DFT results

| formula | space group | theory | calculated bandgap [eV] | measured |
|---|---|---|---|---|
| P1 Si1 | P63mc | OFR2 | 0.00 | P1 Si1 (Cmc21): band gap 1.71 eV |